Calculated properties

formula	space group	system	method	remark	result	measured
CaCoPtO6	P312	-	r2SCAN	-	density 5.982 g/cm³; mean distance to the nearest neighbour 1.912 Å; lattice constant a 5.010 Å; lattice constant c 4.982 Å; mean distance from the Co site to its 6 nearest neighbours 1.843 Å	-
AgIn2AsS2	I-4m2	-	PBEsol	-	shear modulus (Hill average) 18.74 GPa; Young's modulus (Hill average) 50.91 GPa; elastic constant C11 95.15 GPa; elastic constant C12 35.24 GPa; elastic constant C13 51.28 GPa; elastic constant C33 72.99 GPa	-
zinc silicate phase II	-	at 3 GPa	DD-r2SCANH	-	calculated band gap 6.55 eV	Zn2SiO4 (willemite, R-3) at ambient pressure: band gap 5.4 eV
TiPt2S3Se3	Cm	-2.25% biaxial strain in the (001) plane	rVV10	-	lowest optical phonon at the zone centre (negative if imaginary) -76.29 cm⁻¹	-
Ti3Te	Pm-3n	-	r2SCAN	-	formation energy -0.39 eV per atom	-
V5Pd	Cmmm	-2.25% uniaxial strain along [001], other dimensions held	PBEsol	-	density of states within about 0.2 eV of the Fermi level 0.850 states/eV per atom; energy relative to the unstrained cell 6.476 meV/atom; uniaxial stress, positive in tension -7.516 GPa	-
SrAgIn	Imm2	-2.25% biaxial strain in the (001) plane, other dimensions held	PBEsol	-	lowest optical phonon at the zone centre (negative if imaginary) 70.04 cm⁻¹	-
GaBAs2	P3m1	+1.2% biaxial strain in the (0001) plane	r2SCAN	-	strain normal to the (0001) plane -0.284 %	-
GdSbO4	P2/c	-	CHGNet 0.3.0 (machine-learned potential)	without LO-TO splitting	highest zone-center phonon 690 cm⁻¹	-
Mn2FeB2	Cmmm	-	PET-OMat-S (machine-learned potential)	-	lowest optical phonon at the zone centre (negative if imaginary) 216.5 cm⁻¹	-
BeMg3O4	I-42m	-	PBEsol	-	bulk modulus 138 GPa	-
BaAg2SnS2Se2	C2	+2% biaxial strain in the (001) plane, other dimensions held	PET-OMat-S+D3(BJ) (machine-learned potential)	without LO-TO splitting	highest zone-center phonon 321 cm⁻¹	-
In3Al2N2P3	R3m	-	r2SCAN	-	volume 19.3 Å³ per atom	-
Ni2Al	P-62m	-	HISS	-	calculated band gap 0.00 eV	-
MoRh2Al	P4/mmm	-	r2SCAN+rVV10	-	Drude plasma energy (mean over directions) 5.290 eV; Drude plasma energy (in the basal plane) 5.422 eV; Drude plasma energy (along c) 5.016 eV; resistivity times mean free path, ρλ (mean over directions) 13.47 10⁻¹⁶ Ω m²; resistivity times mean free path, ρλ (in the basal plane) 12.67 10⁻¹⁶ Ω m²; resistivity times mean free path, ρλ (along c) 15.40 10⁻¹⁶ Ω m²	-
La3YBi4	Cmmm	+4.5% shear strain between [100] and [001]	HSE06	-	density of states within about 0.2 eV of the Fermi level 0.084 states/eV per atom; energy relative to the unstrained cell 12.50 meV/atom; shear stress 2.542 GPa	-
WZr4TiN6	P4mm	-	PET-OMat-S (machine-learned potential)	-	lowest optical phonon at the zone centre (negative if imaginary) -39.52 cm⁻¹	-
ScIrCoAl	I-4m2	-	r2SCAN	-	volume 14.1 Å³ per atom	-
BaP2	I4_1/amd	-	HSE06	-	calculated band gap 0.00 eV	-
Ca3Ag2Zn2P4	P-3m1	-	r2SCAN	-	density of states within about 0.4 eV of the Fermi level 0.069 states/eV per atom	-
Ba2LaTaO6	R-3	-	HSE06+BSE	doubtful	binding energy of the lowest direct exciton 0.668 eV; refractive index at 589 nm with excitons 2.190	-
FeGaPb	F-43m	-	RPA@PBEsol	not the ground state; doubtful: it includes the strain energy of another functional's geometry	formation energy 0.30 eV per atom	-
CoPtFe	Imm2	-	PBEsol	-	volume 12.4 Å³ per atom	-
Cu2VTeS3	Cm	+1.5% biaxial strain in the (001) plane, other dimensions held	HISS+SOC	-	calculated band gap 0.00 eV	-
Hf2AuCu	P4/mmm	-	PBEsol	-	volume 17.6 Å³ per atom	-
ZrNiCuAl	F-43m	-	PET-OMat-S (machine-learned potential)	-	volume 14.7 Å³ per atom	-
8H-zinc sulfide	-	-2.4% biaxial strain in the (10-10) plane	HISS	-	calculated smallest direct gap 4.000 eV; energy relative to the unstrained cell 10.61 meV/atom; mean in-plane stress, positive in tension -3.662 GPa	unstrained ZnS (8H, P63mc): band gap 3.83 eV
InAlP2	P3m1	-	GFN1-xTB (tight binding)	-	lowest optical phonon at the zone centre (negative if imaginary) 53.99 cm⁻¹	-
RbLi2SbBr6	R-3	+1.6% biaxial strain in the (0001) plane	r2SCAN	-	energy relative to the unstrained cell 1.784 meV/atom; mean in-plane stress, positive in tension 0.501 GPa	-
B20 NiSi	P213	-	PBEsol	-	volume 11.2 Å³ per atom	NiSi (Pnma): volume 12.10 Å³/atom (diffraction)
CdIn2SiP4	I-42m	-	PBEsol	-	electron effective mass 0.11 electron masses	-
Sr4NBiO	I4mm	-	r2SCAN+D3(BJ)	-	electron effective mass 0.14 electron masses	-